When NaBiS2 (alloy, Fm-3m) is measured, the band gap is 1.4 eV (nanostructure, optical absorption). r2SCAN gives As substituting for S in NaBiS2 (R-3m) (1 in 14) a calculated largest gap near E_F of 1.521 eV and a calculated highest occupied to lowest unoccupied eigenvalue gap of 0.000 eV.